* HfN in P63/mmc, started as P63/mmc: LDA calculated bandgap 0.0 eV [measured: HfN (Fm-3m): band gap = 0 eV (a metal, no gap)]
* A-type Lu₂O₃: HSE06 calculated bandgap 5.6 eV [measured: Lu2O3 (Ia-3): band gap = 5.5 eV (optical edge)]
* LaRuMnSi2 in I-4m2: PBEsol+SOC calculated bandgap 0.0 eV
* Ba2PtO2F2 in I4/mmm: MN15-L calculated bandgap 0.0 eV
* SrCu2O2 in I41/amd, +1.5% biaxial strain in the (110) plane, other dimensions held: HSE06 calculated bandgap 3.3 eV [measured: SrCu2O2 (I41/amd): band gap = 3.2 eV (p-type)]
* Hf₃Si₂ in P4/mbm, No. 127: PBEsol calculated bandgap 0.0 eV
* Li₃ClI₂ in Imm2, No. 44: HSE06 calculated bandgap 5.2 eV
* TiNb₅Ir₂ in P-4m2, No. 115: PBEsol calculated bandgap 0.0 eV
* NbSe2 in R3m: rev-vdW-DF2 calculated bandgap 0.0 eV [measured: NbSe2 (trigonal prismatic polymorph): band gap = 0 eV (a metal, no gap)]
* Ca₂Ag₂CuNi₇ in Pm, No. 6: HSE06 calculated bandgap 0.0 eV
* BNH2 in P43212: HSE06+D3(BJ) calculated bandgap 6.4 eV
* Cu6Si in R-3m: HISS+SOC calculated bandgap 0.0 eV
* Sr₂RuMnO₆ in P4/mbm, No. 127: HSE06 calculated bandgap 0.0 eV
* CdTiO₃ in Pnma, No. 62: r²SCAN+SOC calculated bandgap 2.6 eV [measured: band gap = 2.8 eV (powder, diffuse reflectance)]
* CaYZn₂Ga₂ in P-3m1, No. 164: HSE06 calculated bandgap 0.0 eV
* ordered ZnS₀.₅Se₀.₂₅Te₀.₂₅ in Pm, No. 6, under biaxial strain of -1.6% in the (001) plane: evGW0@r²SCAN calculated bandgap 2.0 eV